1. Ba$_2$CoIn (No. 160): DFT-HSE06 lowest optical phonon at the zone centre (negative if imaginary) 32.87 cm⁻¹
2. Na$_3$Cu$_2$AuC$_6$ (No. 12): r2SCAN+SOC energy of formation 0.2 eV/atom
3. Ga$_4$AsPSb$_2$ (No. 82), +1.5% uniaxial strain along [100]: DFT-HSE06 lattice constant c 11.60 Å, density 5.184 g/cm³, mean distance to the nearest neighbour 2.470 Å, shortest distance from Ga to its first shell of neighbours 2.398 Å, longest distance from Ga to its first shell of neighbours 2.654 Å, mean transverse strain -0.433 %
4. Ga$_2$Te$_5$ (digallium pentatelluride) (No. 87), +3.6% shear strain between [001] and [110]: DFT-HSE06 theoretical smallest direct gap 1.704 eV; vs observed: Ga2Te5 (I4/m): smallest direct gap = 1.36 eV (film, optical absorption corrected for scattering)
5. RhAl$_3$ (No. 223): TM volume 14 Å³/atom
6. Ba2SrCu6Al3 (C2/m): MACE-MPA-0 (machine-learned potential) shear modulus (Hill average) 24.96 GPa, Young's modulus (Hill average) 63.30 GPa, highest zone-centre vibration of the computed cell 297.1 cm⁻¹, energy of mixing from BaCu2Al and SrCu2Al in the R-3m structure 2.508 meV/atom, Poisson's ratio (Hill average) 0.268, longitudinal speed of sound in a polycrystal 3.978 km/s
7. Sc3AlN (P63/mmc): MS-PBEl energy of formation -0.9 eV/atom
8. zinc-blende cadmium(II) sulfide: DFT-PBEsol volume 25 Å³/atom; vs observed: volume = 24.81 Å³/atom (diffraction)
9. MgSiO$_3$ (magnesium metasilicate) (No. 155): BLYP hole mass (harmonic mean over directions) 2.977 m_e
10. SiSbH (R3m): rev-vdW-DF2 shear modulus (Hill average) 14.95 GPa, Young's modulus (Hill average) 35.79 GPa, elastic constant C11 88.96 GPa, elastic constant C12 19.29 GPa, elastic constant C13 10.02 GPa
11. hexagonal gallium(II) telluride, +2.4% uniaxial strain along [1-100]: HSE06+D3 theoretical band gap 0.9 eV; vs observed: GaTe (P63/mmc): smallest direct gap = 1.45 eV (film, optical transmission)
12. Mg$_2$LaZn$_2$ (No. 139): vdW-DF2 density of states within about 0.2 eV of the Fermi level 0.904 states/eV per atom
13. rock-salt hafnium mononitride (No. 225): r2SCAN+SOC density of states within about 0.4 eV of the Fermi level 0.289 states/eV per atom
14. MnGaP$_2$O$_8$ (No. 5): PET-OMat-S (machine-learned potential) lowest optical phonon at the zone centre (negative if imaginary) 75.83 cm⁻¹
15. WSi$_5$C$_6$ (No. 21): DFT-r2SCAN energy of formation 0.0 eV/atom
16. ZnHfO3 (R3c): MACE-MPA-0+D3(BJ) (machine-learned potential) energy of formation -2.8 eV/atom
17. ScRhCu$_4$ (No. 216): DFT-HSE06 energy of formation -0.3 eV/atom
18. zinc-blende gallium bismuthide: mBEEF density of states within about 0.4 eV of the Fermi level 0.116 states/eV per atom
19. BaSeBr (No. 71): SevenNet-0 (machine-learned potential) volume 38 Å³/atom
20. Sr$_2$YAgSe$_4$ (No. 10): DD-RSH-CAM theoretical smallest direct gap 2.541 eV
21. Sr2PtZn (Amm2): rMS-RPBEl density of states within about 0.2 eV of the Fermi level 0.552 states/eV per atom, mean Fermi velocity 4.617 10⁵ m/s
22. Rb$_2$KTlI$_4$ (No. 10): rev-vdW-DF2 (remark: doubtful) hole mass (harmonic mean over directions) 1.527 m_e
23. SrEuPt$_2$Ge$_6$ (No. 38): DFT-HSE06 volume 20 Å³/atom
24. Ru$_5$Rh$_3$ (No. 38): BEEF-vdW theoretical band gap 0.0 eV